Computed values

Compound, Space group, System, Method, Calculated band gap Eg [eV], measured
discandium carbide, P-3m1, -, rVV10, 0.00, -
Cd4SSe2Te, I-4, -, TPSSh, 1.44, -
Ti2Ru, P4/mmm, -, HSE06, 0.00, -
Mg3ZnO4, Pmm2, -, HSE06, 3.58, -
AcHgO6I, P312, +3% (0001) biaxial strain, r2SCAN+D3(BJ), 1.82, -
Na2CuTaS4, I-42m, -, GW (G0W0 from HSE06), 2.54, -
K2CaCdSb2, P-4m2, -, r2SCAN, 1.12, -
Ge4Si, C2/m, -, r2SCAN, 0.69, "Ge0.8Si0.2 (alloy, Fd-3m): band gap 0.86 eV (single crystal)"
Co3Ga2Ge2, Immm, -, HSE03, 0.00, -
Ba2P, Fm-3m, -, HSE06, 0.00, -
CaMg2N2, P-3m1, -, DD-RSH-CAM, 3.56, "band gap 3.2 eV (trigonal P-3m1, powder, 300 K, diffuse reflectance)"
InGa5P6, P3m1, -, r2SCANh, 1.79, -